Calculated properties

Formula  Space group  System  Theory  Cell volume per atom [Å^3/atom]  measured
TiCuO2  R-3m  -  SevenNet-l3i5 (machine-learned potential)  11.7  -
Sb2STe2  R3m  +1% biaxial strain in the (0001) plane  PBE+D3(BJ)  28.7  -
iridium triantimonide  Im-3  -  SevenNet-0 (machine-learned potential)  25.9  volume 24.73 Å³/atom (diffraction)
ZnCd2Te3  P3m1  (0001) in-plane biaxial strain of -2.4%  PBEsol  31.2  -
Si3Fe  Fm-3m  -  MACE-MPA-0 (machine-learned potential)  12.2  -
Zn2SSe  P-4m2  -  Stillinger-Weber (force field)  21.5  -
Zn3Fe8VO16  P-4m2  -  PBE+U  11.2  -
hafnium(IV) oxide  Pca2_1  (001) in-plane biaxial strain of -2%  PBEsol  10.6  unstrained HfO2 (P21/c): volume 11.53 Å³/atom (diffraction)
γ-trisilicon tetranitride  -  -  PET-MAD-S 1.6 (machine-learned potential)  8.2  Si3N4 (P63/m): volume 10.39 Å³/atom (200 K, diffraction)
ferberite (ferrous tungstate)  -  -  PBEsol  10.8  volume 11.13 Å³/atom (diffraction)
Cu2SSe  P3m1  (0001) in-plane biaxial strain of +1%  PBEsol  18.1  -
InScN2  P-3m1  -  PET-OMat-S (machine-learned potential)  12.3  -
zinc indium selenide  I-4  -  MACE-MPA-0 (machine-learned potential)  28.6  volume 26.60 Å³/atom (diffraction)
Al3Cu2Pt  Fmm2  at 4.5 GPa  PET-OMat-S (machine-learned potential)  13.9  -
MgZn5O6  P3m1  +3% uniaxial strain along [1-100]  PET-MAD-S 1.6 (machine-learned potential)  11.9  -
cubic perovskite lead(II) titanate  -  -  PET-OMat-S+D3(BJ) (machine-learned potential)  12.3  PbTiO3 (P4mm): volume 12.67 Å³/atom (158 K, diffraction)
magnesium metasilicate  Cm  (100) in-plane biaxial strain of -0.75%  rigid-ion Morse (force field)  10.1  unstrained MgSiO3 (Pbca): volume 10.41 Å³/atom (diffraction)
GaBiO3  I4/mcm  -  MACE-MPA-0 (machine-learned potential)  12.0  -
NiPdFe  Imm2  ε_[010] = -3%, uniaxial  PBEsol  12.2  -
AlB5N6  Cm  -  MACE-MPA-0 (machine-learned potential)  6.6  -
InAl2Ga3N6  P31m  -  LAK  11.9  -
NbTaCu2S6  Pmc2_1  -  rev-vdW-DF2  19.5  -
Cu5AgSb2  Amm2  (001) in-plane biaxial strain of +1%  PBE  16.3  -
Al2O3  R-3  -  vdW-DF  9.4  Al2O3 (R-3c): volume 8.47 Å³/atom (diffraction)